| compound | symmetry | system | theory | remark | result | observed |
|---|---|---|---|---|---|---|
| triclinic Ga4Se7S | P1 | - | HSE | - | theoretical band gap 1.53 eV | - |
| trigonal Zn2STe | P3m1 | +3% uniaxial strain parallel to [11-20] | GGA-PBEsol | - | theoretical band gap 0.28 eV | unstrained ZnS0.5Te0.5 (alloy): band gap 2.36 eV |
| InGa3Al2N6 | Cm | - | HSE | - | average N-site bond length (4 nearest neighbors) 1.967 Å | - |
| monoclinic TiSn2Se6 | C2/m | -1% biaxial strain parallel to (001) | optB88-vdW | - | average volume per atom 25.1 Å^3/atom | - |
| tetragonal CuIn4AlS8 | P-42m | - | HSE | - | min. optical phonon freq. at Γ (imag. as negative) 52.82 1/cm | - |
| rhombohedral Hg7S2Se2Te3 | R3m | - | GGA-PBEsol | metallic, and in good metals electrons carry most of the heat; the lattice part leaves out scattering by electrons, so may be too high | min. optical phonon freq. at Γ (imag. as negative) 12.03 1/cm; mean κ_lat (T = 300 K) 0.561 W/m-K; in-plane (⊥ c) lattice thermal conductivity at 300 K 0.541 W/m-K; c-axis lattice thermal conductivity at 300 K 0.601 W/m-K; isotropic average of the lattice thermal conductivity tensor at 300 K in the absence of isotopic disorder 0.561 W/m-K | - |
| spinel Si3N4 | - | - | HSE | - | E_f -1.05 eV/atom | formation enthalpy -776 kJ/mol (powder, oxide melt drop solution calorimetry) |
| ZnGe2O5 | C2/c | - | GGA-PBEsol | doubtful | hole effective mass mh* harmonically averaged over directions 2.377 m0 | - |
| Ag3In2Ge | P6/mmm | - | HSE | - | average volume per atom 22.4 Å^3/atom | - |
| tetragonal MgLaRhSi2 | I-4m2 | - | r²SCAN | - | electron-phonon resistivity at 300 K 25.4 μΩ cm | - |
| B6SbP5 | P31m | - | r²SCAN | doubtful | electron effective mass m* 0.36 m0 | - |
| tetragonal CoIrPt8 | P4/m | - | revTPSS | doubtful: it includes the strain energy of another functional's geometry | E_f 0.00 eV/atom | - |
| orthorhombic Hf4CN | Cmmm | - | mBEEF | doubtful: it includes the strain energy of another functional's geometry | E_f -0.99 eV/atom | - |
| hexagonal Ba2PdCuP2 | P-6m2 | - | r²SCAN | - | E_f -0.99 eV/atom | - |
| Cu3AsSe2S2 | Cmm2 | - | r²SCAN | - | ρ_calc 5.120 g/cc; average distance from each atom to its closest neighbor 2.304 Å; a 7.579 Å; cell length b 7.693 Å; unit-cell edge length c 5.424 Å; S–neighbour distance averaged over the 4 closest atoms 2.282 Å | - |
| trigonal MgCd2ZnSe4 | P3m1 | - | Hartree-Fock | - | theoretical smallest valence-to-conduction band gap at the same k-point 8.135 eV | - |
| antiperovskite Sc3BIn | Pm-3m | - | rSCAN | - | density of electronic states g(E) within roughly 0.4 eV on either side of the Fermi level 0.919 states/eV per atom | - |
| cubic Sc3FeO | Pm-3m | - | MACE-MPA-0 (machine-learned potential) | - | average volume per atom 17.5 Å^3/atom | - |
| trigonal CaMg5P4 | P-3m1 | - | r²SCAN+D3(BJ)-ATM | - | hole effective mass mh* harmonically averaged over directions 0.361 m0 | - |
| orthorhombic HfZr2TiN4 | Pmmm | - | r²SCAN | - | E_f -1.95 eV/atom | - |
| face-centered cubic Au | - | (111)-plane biaxial strain: +3%, cell clamped out of plane | GGA-PBEsol | - | basal-plane ρλ 8.733 10⁻¹⁶ Ω m²; ρ0λ along c 8.637 10⁻¹⁶ Ω m²; strain energy per atom 30.01 meV atom⁻¹; avg. in-plane stress (+ = tension) 8.760 GPa | - |
| cubic Mo3Pb | Pm-3n | - | r²SCAN | - | ν_VRH 0.316; aggregate compressional wave velocity VP 5.332 km/s; speed of sound (shear waves, polycrystal) 2.763 km/s; θD^el 357.1 K | - |
| tetragonal WTi3C4 | I4/mmm | - | rev-vdW-DF2 | - | density of electronic states g(E) within roughly 0.2 eV on either side of the Fermi level 0.299 states/eV per atom | - |
| tetragonal Ca2Ni | I4/mcm | in the Ca2Rh lattice | r²SCAN | - | density of electronic states g(E) within roughly 0.2 eV on either side of the Fermi level 0.621 states/eV per atom; direction-averaged Drude plasma frequency 3.094 eV; ħω_p,ab 2.945 eV; Drude ħω_p (c-axis component) 3.373 eV; directionally averaged resistivity–mean free path product 21.31 10⁻¹⁶ Ω m²; basal-plane ρλ 23.08 10⁻¹⁶ Ω m² | - |